ScTi2Cu2P4 (P-3m1) (spin-unpolarized) was studied in DFT (r2SCAN), where its volume equals 15.7 Å³/atom.
CoMnF6 (R-3) was studied in DFT-PBE, where its volume equals 12.4 Å³/atom.
BaLaNiO4 (I4mm) was studied in r2SCAN+U, where its volume equals 13.9 Å³/atom.
Within DFT (r2SCAN), InIr3S6 (Pc) is found to have a volume of 17.1 Å³/atom.
Mn5VN4 (Cmmm) was studied in DFT (r2SCAN), where its volume equals 10.6 Å³/atom.
Within DFT-PBE, copper thiochromite (P21/m) is found to have a volume of 16.5 Å³/atom. Measurements on CuCr2S4 (Fd-3m) find a volume of 16.88 Å³/atom (diffraction).
Pt2Al (P-62m) was studied in DFT (r2SCAN), where its volume equals 15.1 Å³/atom.
LaWBO6 (P21) was studied in DFT-PBE, where its volume equals 13.2 Å³/atom.